Computed values

According to r2SCAN+D4, the (11-20) surface plane of NaBiSSe [R3m, no. 160] (thickness t = 8.2 Å) has an ionisation energy of 4.98 eV.

According to HSE06@PBE, the (010) surface plane of Cd3ZnSe4 (cadmium zinc selenide) [Cm, no. 8] (thickness t = 8.4 Å) has an ionisation energy of 6.41 eV.

According to PBE, the (11-20) surface plane of CdHgSeTe [P3m1, no. 156] (thickness t = 9.1 Å) has an ionisation energy of 5.39 eV.

According to vdW-DF-cx, an ultrathin sheet of GeSb2STe3 [R3m, no. 160] (1L nanosheet) (remark: doubtful) has an ionisation energy of 5.29 eV.

At the r2SCAN level, the (010) surface plane of GaBAl2As2Sb2 [Cm, no. 8] (thickness t = 10.0 Å) shows an ionisation energy of 5.26 eV.

According to LAK, the (001) surface plane of rock-salt ScN [Fm-3m, no. 225] (thickness t = 6.8 Å) has an ionisation energy of 3.78 eV.

According to vdW-DF-cx, a sheet of Sn3PtSe8 [C2/m] (1 layer) has an ionisation energy of 5.87 eV.

According to r2SCAN+rVV10, an ultrathin sheet of MoCrO5S [Pm, no. 6] (1L nanosheet) (remark: doubtful) has an ionisation energy of 7.99 eV.

According to r2SCAN, the (010) surface of In2GaSb2As [Cm] (4.5 Å film) has an ionisation energy of 5.15 eV.

At the revTPSS level, the (010) surface plane of Pb5S4Se [Immm, no. 71] (thickness t = 8.9 Å) shows an ionisation energy of 4.37 eV.

At the LDA level, an ultrathin sheet of Ge2SSe [P21/m, no. 11] (2-layer-thick film) shows an ionisation energy of 5.06 eV. Experimentally, Ge2SSe (alloy, Pnma) has an ionisation energy of 5.6 eV (XPS).

According to PBE, the (11-20) surface plane of Pb2SSe [P3m1, no. 156] (thickness t = 10.1 Å) has an ionisation energy of 4.49 eV.

At the PBEsol level, an ultrathin sheet of Pt4SSe7 [Pm, no. 6] (1L nanosheet) (remark: doubtful) shows an ionisation energy of 5.69 eV.

According to PBEsol, the (110) surface of PbGeSSe [Pmn21] (7.6 Å film) has an ionisation energy of 4.29 eV.

According to HSE06@PBE, an ultrathin sheet of In2SeS [R3m, no. 160] (4-layer-thick film) (remark: doubtful) has an ionisation energy of 5.67 eV.

At the PBE level, the (100) surface plane of Ga2AlNP2 [Imm2, no. 44] (thickness t = 5.5 Å) shows an ionisation energy of 5.06 eV.

According to WC, the (110) surface of BN [F-43m] (10.2 Å film) has an ionisation energy of 6.54 eV.

At the PBE level, a (11-20) film of InAl2N3 (about 10 Å thick (on the ordered crystal's own axes), with Sc for the outermost In) shows an ionisation energy of 4.49 eV.

According to PBE, the (010) surface of β-PtI2 [P21/c] (12.8 Å film) has an ionisation energy of 5.46 eV.

According to LDA, an ultrathin sheet of As2Se3 [C2/m, no. 12] (2-layer-thick film) has an ionisation energy of 5.39 eV.

At the LDA level, an ultrathin sheet of InTaS2Se2 [Pm, no. 6] (2-layer-thick film) (remark: doubtful) shows an ionisation energy of 5.80 eV.

According to PBEsol, the (010) surface of Ge7C [Cm] (7.6 Å film) has an ionisation energy of 4.62 eV.

At the HSE06@PBE level, an ultrathin sheet of MgZnCl4 (magnesium zinc chloride) [C2/m, no. 12] (1L nanosheet) shows an ionisation energy of 8.97 eV.

At the revPBE level, a slab cut parallel to the (001) plane of SrS (strontium sulfide) (~12 Å thick) shows an ionisation energy of 4.46 eV.

According to HSE06@PBE, the (100) surface of LiBiSeTe [Pmn21] (4.4 Å film) has an ionisation energy of 5.19 eV.

According to PBE, the (110) surface plane of Cs3K2Cl5 (cesium potassium chloride) [P4/mmm, no. 123] (thickness t = 11.5 Å) has an ionisation energy of 5.36 eV.

At the HSE06@PBE level, an ultrathin sheet of W2MoS4Se2 [Cm, no. 8] (2-layer-thick film) (remark: doubtful) shows an ionisation energy of 5.29 eV.

According to PBEsol+U, the (110) surface plane of MgZnO2 (magnesium zinc oxide) [P4/mmm, no. 123] (thickness t = 8.6 Å) has an ionisation energy of 5.20 eV.

According to PBEsol+D3, an ultrathin sheet of monoclinic InSe (2-layer-thick film) has an ionisation energy of 5.49 eV.

At the PBE0@PBE level, an ultrathin sheet of 3R-MoTe2 [R3m, no. 160] (4-layer-thick film) (remark: doubtful) shows an ionisation energy of 5.24 eV. In the lab, MoTe2 (P63/mmc) shows an ionisation energy of 4.9 eV ((0001) face, photoemission).

According to LDA, an ultrathin sheet of BP [P63/mmc, no. 194] (2-layer-thick film) has an ionisation energy of 5.57 eV.

According to PBEsol, the (11-20) surface plane of Cd2HgSeTe2 [P3m1, no. 156] (thickness t = 4.5 Å) has an ionisation energy of 5.35 eV.